Calculated properties

Q: What does LDA give for tetragonal sodium tetrathiostannate (No. 114)?
A: The direction-averaged hole mass m_h (harmonic mean) is 0.907 m_e.

Task: estimate the r2SCAN result for a two-dimensional structure of platinum disulfide.
Answer: theoretical energy band gap 2.05 eV

Task: estimate the rev-vdW-DF2 result for monoclinic MoSeTe (No. 6) (uniaxial strain ε = +1% along [001]).
Answer: average volume per atom 23.2 Å³ per atom

Experimentally, Co (Im-3m) has an ordered moment of 1.7 μB (film, for Co).
Task: estimate the PBE result for cubic cobalt (No. 229).
Answer: electronic DOS in a window of about ±0.2 eV centered on the Fermi energy 1.489 states/eV per atom, mean carrier speed at the Fermi energy 3.238 10⁵ m/s, spin polarization near the Fermi level -80.54 % and maximum atom-resolved spin moment 1.882 μ_B

Q: What does PBE0@PBE give for monoclinic InAlNa2Si4O12 (No. 5)?
A: The theoretical direct band gap is 6.922 eV.

Q: What does PBE give for Mn2AlB2 MAB phase (Cmmm)?
A: The magnetic moment is 0.15 μB per atom.

Task: estimate the SevenNet-l3i5 (machine-learned potential) result for tetragonal Co4NiSn10 intermetallic (No. 139).
Answer: bulk modulus B 77 GPa

Q: What does MS2 give for orthorhombic Fe2Ga intermetallic (No. 65) (pressure: 12 GPa)?
A: The magnetic moment is 0.00 μB per atom.

Experimentally, LaAlGe (I41md) has a Debye temperature of 436 K (LaPtSi-type tetragonal, calorimetric, heat capacity).
Q: What does r2SCAN give for LaAlGe (I41md)?
A: The C33 is 172.5 GPa, the C44 is 59.06 GPa, the ν_H is 0.225, the speed of sound (longitudinal, polycrystalline) is 5.062 km s⁻¹, the S-wave velocity of the polycrystalline material is 3.016 km s⁻¹ and the elastic Debye temperature θ_D is 346.6 K.

Q: What does MACE-MPA-0 (machine-learned potential) give for orthorhombic MnFePd2 intermetallic (No. 47) (remark: not the ground state)?
A: The bulk modulus B is 153 GPa.

Q: What does r2SCAN give for rhombohedral ordered AlSe0.5S0.5 (No. 160) (remark: doubtful: it includes the strain energy of another functional's geometry)?
A: The ΔH_f is -0.92 eV per atom.

Task: estimate the MACE-MPA-0+D3(BJ) (machine-learned potential) result for tetragonal ordered Hf0.5Zr0.5O2 (No. 115) (uniaxial [001] strain of -3%, laterally clamped).
Answer: E_strained − E_unstrained 10.63 meV/atom and uniaxial normal stress (compression negative) -10.49 GPa

Task: estimate the PBE result for orthorhombic tin (No. 74).
Answer: electronic DOS in a window of about ±0.4 eV centered on the Fermi energy 0.470 states/eV per atom

In the lab, InPS4 (I-4) at ambient pressure shows a band gap of 3.44 eV.
Task: estimate the HSE06@PBE result for tetragonal InPS4 (No. 82) (pressure: 2 GPa).
Answer: theoretical direct band gap 3.464 eV

Experiment gives unstrained SiO2 (P43212) an electronic permittivity of 2.202 (along c). Experiment gives unstrained SiO2 (cristobalite, P41212) a refractive index of 1.48 (average index).
Q: What does PBEsol give for alpha-cristobalite silica (uniaxial strain ε = +2.4% along [100])?
A: The ε_∞ (isotropic average) is 2.217 and the mean long-wavelength refractive index is 1.489.

Task: estimate the PBEsol result for ScTe (Fm-3m).
Answer: ΔH_f -1.16 eV per atom

Task: estimate the PET-MAD-S 1.6 (machine-learned potential) result for Mo6AlGe (Pm-3).
Answer: ΔH_f -0.21 eV per atom

Q: What does PET-OMat-S (machine-learned potential) give for CrH2 (Fm-3m) (remark: not the ground state)?
A: The arithmetic mean of the Voigt and Reuss shear moduli is 26.89 GPa, the isotropic Young's modulus in the Voigt–Reuss–Hill (VRH) scheme is 76.34 GPa, the C11 is 200.2 GPa, the C12 is 137.7 GPa, the C13 is 135.0 GPa and the C33 is 211.1 GPa.

Task: estimate the SevenNet-0 (machine-learned potential) result for Sn2SSe (R-3m).
Answer: ΔH_f -0.42 eV per atom

Task: estimate the PBE result for Sn2GeSiO8 (Imm2).
Answer: average electron effective mass 0.22 m_e

Task: estimate the PBE result for a sheet of HfSeTe.
Answer: average nearest-neighbor distance ⟨d_NN⟩ 2.753 Å, z_max − z_min of the atomic positions 3.336 Å, lattice constant a 3.867 Å and mean bond length between the Hf site and its 6 nearest neighbours 2.791 Å

Q: What does MACE-MPA-0 (machine-learned potential) give for orthorhombic strontium calcium zirconium oxide (SrCaZr2O6) (No. 65) (remark: without LO-TO splitting)?
A: The highest Γ-point phonon frequency is 730 cm⁻¹.

As measured, Mg3P2 (Pn-3m) has a = 5.92 Å (diffraction). As measured, Mg3P2 (anti-Mn2O3 type, Ia-3) has a density of 2.06 g/cm³ (298 K).
Task: estimate the r2SCAN result for cubic magnesium phosphide (No. 224).
Answer: density 2.093 g/cm3, average nearest-neighbor distance ⟨d_NN⟩ 2.590 Å, lattice constant a 5.982 Å and mean bond length between the P site and its 6 nearest neighbours 2.590 Å

In the lab, unstrained InP (zincblende, F-43m) shows a highest zone-centre phonon of 308.2 cm⁻¹ (4.2 K, quoted from earlier work).
Q: What does Vashishta (force field) give for zinc blende indium phosphide (+3.6% shear deformation between [110] and [001]) (remark: without LO-TO splitting)?
A: The highest Γ-point phonon frequency is 323 cm⁻¹.

Q: What does r2SCAN give for tetragonal lead calcium hafnium oxide (PbCaHf2O6) (No. 121) (remark: doubtful)?
A: The average electron effective mass is 0.45 m_e.

Q: What does SevenNet-l3i5 (machine-learned potential) give for monoclinic chromium molybdenum nitride (CrMoN2) (No. 8) (+1.2% biaxial strain parallel to (100))?
A: The E_strained − E_unstrained is 4.819 meV/atom and the average in-plane stress (tensile positive) is 6.957 GPa.

Task: estimate the LDA (VWN) result for orthorhombic gallium yttrium nitride (GaYN2) (No. 26).
Answer: theoretical energy band gap 1.14 eV

In the lab, ZnO (F-43m) shows a band gap of 3.27 eV (zinc blende).
Q: What does GW (G0W0@PBE) give for ZnO (F-43m)?
A: The theoretical energy band gap is 1.74 eV.

Q: What does PET-OMat-S+D3(BJ) (machine-learned potential) give for trigonal Ga3InSe2S2 (No. 156) (pressure: 3 GPa)?
A: The average volume per atom is 22.5 Å³ per atom.

Q: What does WC give for tetragonal PbLi4Se2I2 (No. 123)?
A: The average electron effective mass is 0.27 m_e.

When unstrained SiC (3C, zincblende, F-43m) is measured, the band gap is 2.4 eV (298 K).
Task: estimate the LDA result for 3C-silicon carbide (uniaxial strain ε = -2.4% along [001]).
Answer: theoretical energy band gap 0.97 eV

Q: What does MS2 give for tetragonal thallium cadmium tin telluride (Tl2CdSnTe4) (No. 121) (uniaxial strain ε = -0.75% along [110]) (remark: doubtful)?
A: The average electron effective mass is 0.19 m_e.